Calculated properties

| Formula | Space group | Case | Theory | Remark | Result | measured |
|---|---|---|---|---|---|---|
| cubic ordered Si₀.₅Sn₀.₅ | No. 225 | - | r²SCAN | - | polycrystalline P-wave velocity 4.480 km s⁻¹; transverse elastic wave velocity in the polycrystal 2.260 km s⁻¹; elastic Debye temperature θD 268.6 K | - |
| C15 ScAl₂ | No. 227 | - | MACE-MPA-0 (machine-learned potential) | - | polycrystalline P-wave velocity 7.978 km s⁻¹; transverse elastic wave velocity in the polycrystal 4.815 km s⁻¹; elastic Debye temperature θD 601.6 K | - |
| 3C-SiC | - | - | revPBE | - | polycrystalline P-wave velocity 12.17 km s⁻¹; transverse elastic wave velocity in the polycrystal 7.767 km s⁻¹; elastic Debye temperature θD 1154 K | longitudinal speed of sound = 11.2 km/s (cubic), Debye temperature = 1200 K (3C); SiC (phase not stated): transverse speed of sound = 7.57 km/s (typical polycrystalline ceramic, density 3.16 g/cm3) |
| cubic Pd₃Sn | No. 221 | lattice fixed to that of Ti₃Sn | GGA-PBE | - | polycrystalline P-wave velocity 3.670 km s⁻¹; transverse elastic wave velocity in the polycrystal 1.922 km s⁻¹; elastic Debye temperature θD 243.4 K | - |
| L12 VPd₃ | - | - | SevenNet-l3i5 (machine-learned potential) | not the ground state | polycrystalline P-wave velocity 5.085 km s⁻¹; transverse elastic wave velocity in the polycrystal 2.533 km s⁻¹; elastic Debye temperature θD 343.8 K | VPd3 (I4/mmm): longitudinal speed of sound = 5.137 km/s (polycrystal, ultrasonic), transverse speed of sound = 2.66 km/s (by ultrasonic measurement, on a polycrystal) |
| zinc-blende CdTe | F-43m | - | CHGNet 0.3.0 (machine-learned potential) | - | polycrystalline P-wave velocity 2.355 km s⁻¹; transverse elastic wave velocity in the polycrystal 0.653 km s⁻¹; elastic Debye temperature θD 66.88 K | longitudinal speed of sound = 3.4 km/s (zincblende, 300 K), transverse speed of sound = 1.7 km/s (zincblende, 300 K), Debye temperature = 163 K (zinc blende, from elastic constants) |
| β-HgS | F-43m | - | r²SCAN+rVV10 | - | polycrystalline P-wave velocity 3.253 km s⁻¹; transverse elastic wave velocity in the polycrystal 1.333 km s⁻¹; elastic Debye temperature θD 152.0 K | HgS (cinnabar, P3121): longitudinal speed of sound = 2.4 km/s, transverse speed of sound = 1.27 km/s; HgS (phase not stated): Debye temperature = 152 K (calorimetric, extrapolated to 0 K) |
| cubic Al₅ZnO₈ | No. 216 | - | MACE-MPA-0 (machine-learned potential) | - | polycrystalline P-wave velocity 9.094 km s⁻¹; transverse elastic wave velocity in the polycrystal 4.932 km s⁻¹; elastic Debye temperature θD 773.4 K | - |
| cubic CoMgCr₄O₈ | No. 216 | - | PET-OMat-S (machine-learned potential) | not the ground state | polycrystalline P-wave velocity 7.768 km s⁻¹; transverse elastic wave velocity in the polycrystal 4.204 km s⁻¹; elastic Debye temperature θD 629.8 K | - |
| cubic YP | No. 225 | - | PET-MAD-S 1.6 (machine-learned potential) | - | polycrystalline P-wave velocity 6.097 km s⁻¹; transverse elastic wave velocity in the polycrystal 3.718 km s⁻¹; elastic Debye temperature θD 429.8 K | - |
| CsSnI3 | Pm-3m | on the lattice of CsSnBr3 | PBEsol+D3(BJ) | - | polycrystalline P-wave velocity 3.287 km s⁻¹; transverse elastic wave velocity in the polycrystal 1.552 km s⁻¹; elastic Debye temperature θD 155.9 K | - |
| orthorhombic Al₃P₂N | No. 36 | - | GGA-PBEsol | - | polycrystalline P-wave velocity 8.440 km s⁻¹; transverse elastic wave velocity in the polycrystal 4.607 km s⁻¹; elastic Debye temperature θD 603.0 K | - |
| cubic perovskite AgMgF₃ | - | - | SevenNet-l3i5 (machine-learned potential) | - | polycrystalline P-wave velocity 5.022 km s⁻¹; transverse elastic wave velocity in the polycrystal 2.705 km s⁻¹; elastic Debye temperature θD 385.6 K | - |
| SnS | Fm-3m | on the lattice of SnSe | r²SCAN | - | polycrystalline P-wave velocity 3.899 km s⁻¹; transverse elastic wave velocity in the polycrystal 2.358 km s⁻¹; elastic Debye temperature θD 258.0 K | unstrained SnS (Pnma): longitudinal speed of sound = 3715 m/s, or 3.715 km/s (ultrasonic pulse echo), transverse speed of sound = 1701 m/s (ultrasonic pulse echo); unstrained SnS (orthorhombic, Pnma): Debye temperature = 270 K (80 K) |
| orthorhombic Ga₄P₂AsSb | No. 38 | - | r²SCAN | - | polycrystalline P-wave velocity 5.272 km s⁻¹; transverse elastic wave velocity in the polycrystal 3.114 km s⁻¹; elastic Debye temperature θD 361.8 K | - |
| PdPt3 | Pm-3m | - | PET-OMat-S (machine-learned potential) | - | polycrystalline P-wave velocity 3.888 km s⁻¹; transverse elastic wave velocity in the polycrystal 1.500 km s⁻¹; elastic Debye temperature θD 203.1 K | - |
| ScN | Fm-3m | on the lattice of InN | PET-OMat-S (machine-learned potential) | - | polycrystalline P-wave velocity 8.098 km s⁻¹; transverse elastic wave velocity in the polycrystal 5.174 km s⁻¹; elastic Debye temperature θD 718.1 K | unstrained ScN (Fm-3m): Debye temperature = 721 K |
| tetragonal ReGe₂ | No. 139 | - | GGA-PBEsol | - | polycrystalline P-wave velocity 5.036 km s⁻¹; transverse elastic wave velocity in the polycrystal 2.777 km s⁻¹; elastic Debye temperature θD 376.1 K | - |
| cubic RuCuAl | No. 216 | - | GGA-PBE | doubtful | polycrystalline P-wave velocity 4.806 km s⁻¹; transverse elastic wave velocity in the polycrystal 1.343 km s⁻¹; elastic Debye temperature θD 183.9 K | - |
| Heusler TaRu₂Al | No. 225 | lattice fixed to that of MoRu₂Al | MACE-MPA-0 (machine-learned potential) | - | polycrystalline P-wave velocity 6.931 km s⁻¹; transverse elastic wave velocity in the polycrystal 3.730 km s⁻¹; elastic Debye temperature θD 511.0 K | - |
| cubic SnPb₃Te₄ | No. 221 | - | LDA | doubtful | polycrystalline P-wave velocity 3.348 km s⁻¹; transverse elastic wave velocity in the polycrystal 1.974 km s⁻¹; elastic Debye temperature θD 205.9 K | - |
| rock-salt CsF | No. 225 | - | r²SCAN | - | polycrystalline P-wave velocity 2.933 km s⁻¹; transverse elastic wave velocity in the polycrystal 1.506 km s⁻¹; elastic Debye temperature θD 166.9 K | Debye temperature = 245 K |
| zinc-blende SiGe | F-43m | - | r²SCAN | - | polycrystalline P-wave velocity 6.575 km s⁻¹; transverse elastic wave velocity in the polycrystal 4.014 km s⁻¹; elastic Debye temperature θD 474.9 K | - |
| cubic ordered Hf₀.₂₅Zr₀.₇₅C | No. 221 | - | PET-OMat-S (machine-learned potential) | - | polycrystalline P-wave velocity 7.367 km s⁻¹; transverse elastic wave velocity in the polycrystal 4.446 km s⁻¹; elastic Debye temperature θD 623.7 K | - |
| Lu2CdS4 | Fd-3m | - | GGA-PBEsol | - | polycrystalline P-wave velocity 4.217 km s⁻¹; transverse elastic wave velocity in the polycrystal 2.026 km s⁻¹; elastic Debye temperature θD 236.9 K | - |
| rock-salt InN | - | - | GGA-PBEsol | - | polycrystalline P-wave velocity 6.141 km s⁻¹; transverse elastic wave velocity in the polycrystal 3.516 km s⁻¹; elastic Debye temperature θD 501.2 K; DOS within ~0.2 eV of EF 0.062 states/eV per atom | InN (P63mc): Debye temperature = 660 K (298 K) |
| B2 NiAl | Pm-3m | - | SevenNet-0 (machine-learned potential) | - | polycrystalline P-wave velocity 6.086 km s⁻¹; transverse elastic wave velocity in the polycrystal 2.442 km s⁻¹; elastic Debye temperature θD 359.4 K | - |
| cubic perovskite SrTiO₃ | - | - | PET-OMat-S (machine-learned potential) | - | polycrystalline P-wave velocity 7.925 km s⁻¹; transverse elastic wave velocity in the polycrystal 4.650 km s⁻¹; elastic Debye temperature θD 665.6 K | longitudinal speed of sound = 8.03 km/s (perovskite, isotropic aggregate value), transverse speed of sound = 4.778 km/s (perovskite, cubic, 298 K, Hill average of single-crystal constants, ultrasonic pulse), Debye temperature = 433 K (oxygen-deficient, n-type) |
| Li2PdAl | F-43m | on the lattice of Li2AgAl | PET-MAD-S 1.6 (machine-learned potential) | - | polycrystalline P-wave velocity 4.353 km s⁻¹; transverse elastic wave velocity in the polycrystal 2.389 km s⁻¹; elastic Debye temperature θD 318.3 K | - |
| W3Tc | Pm-3n | - | MACE-MPA-0 (machine-learned potential) | - | polycrystalline P-wave velocity 5.355 km s⁻¹; transverse elastic wave velocity in the polycrystal 2.518 km s⁻¹; elastic Debye temperature θD 339.1 K | - |
| Ru | Fm-3m | - | SevenNet-l3i5 (machine-learned potential) | - | polycrystalline P-wave velocity 6.060 km s⁻¹; transverse elastic wave velocity in the polycrystal 2.765 km s⁻¹; elastic Debye temperature θD 385.2 K | Ru (A3, P63/mmc): Debye temperature = 580 K; Ru (P63/mmc): longitudinal speed of sound = 6728 m/s (polycrystal, 293 K); Ru (hcp, P63/mmc): transverse speed of sound = 3740 m/s |
| fluorite-type BaBr2 | Fm-3m | - | PET-MAD-S 1.6 (machine-learned potential) | - | polycrystalline P-wave velocity 3.013 km s⁻¹; transverse elastic wave velocity in the polycrystal 1.538 km s⁻¹; elastic Debye temperature θD 152.1 K | - |